Sn4Zn4Te3Se5 [No. 35], Cmm2 configuration, 58% heteroatomic pairs by rev-vdW-DF2 => average DOS within approximately ±0.4 eV of the Fermi level 0.137 states/eV per atom
TiTe2 [No. 194] by LDA => formation energy per atom -0.6 eV per atom; vs measured: TiTe2 (P-3m1): formation enthalpy = -50.9 kcal/mol
Au2GaPb2 [No. 36], uniaxially strained by -1.5% along [100] by r2SCAN => atomic volume 26 Å³/atom
Pt5Sn2 [No. 123] by rev-vdW-DF2 => average DOS within approximately ±0.2 eV of the Fermi level 0.206 states/eV per atom
Cs2NiBrCl5 [I4mm], -1.2% biaxial strain in the (001) plane by HSE06 => computed bandgap 1.7 eV
Sc2BiSbSe6 [Cm] by DD-RSH-CAM => computed smallest direct gap 1.477 eV
Hf2TeSeH2Br2 [No. 6] by rev-vdW-DF2 => atomic volume 20 Å³/atom
Co5Ge3 [No. 65], ε_biax = +2.4% in the (010) plane by PBEsol+DMFT => highest long-lived on-site d-electron moment in the paramagnetic (PM) phase 0.455 μ_B, maximum instantaneous local moment of a d shell 1.454 μ_B, quasiparticle mass enhancement 1.668
LiCuHgSnTe4 [No. 82] by SevenNet-0 (machine-learned potential) => minimum optical phonon frequency ω_min at the Γ point (imaginary modes negative) 32.49 cm⁻¹
orthorhombic perovskite KNbO3 by vdW-DF2 => computed bandgap 2.0 eV
hexagonal CdS, +1.5% shear deformation between [0001] and [11-20] by r2SCAN => E(ε) − E(0) 0.261 meV/atom, σ_shear 0.219 GPa
LuPO4 [I41/a] by HSE06 => computed bandgap 7.8 eV; vs measured: LuPO4 (I41/amd): optical gap = 8.6 eV (host exciton creation energy)
fcc Pt by EAM (force field) => bulk modulus K 281 GPa; vs measured: bulk modulus = 276.4 GPa (300 K, Vinet fit, shock compression)
ZnAl4As4S [No. 160], ε_biax = -3.6% in the (0001) plane by PBEsol => atomic volume 21 Å³/atom
Mg4Zn3O7 [No. 166], ε_biax = -1% in the (0001) plane by PBEsol => harmonic mean of the directional hole effective masses 1.175 m0, E(ε) − E(0) 2.372 meV/atom, mean in-plane stress σ_∥ (positive = tensile) -3.758 GPa
Y2CoMnCSi2 [Cm] by PBEsol => atomic volume 15 Å³/atom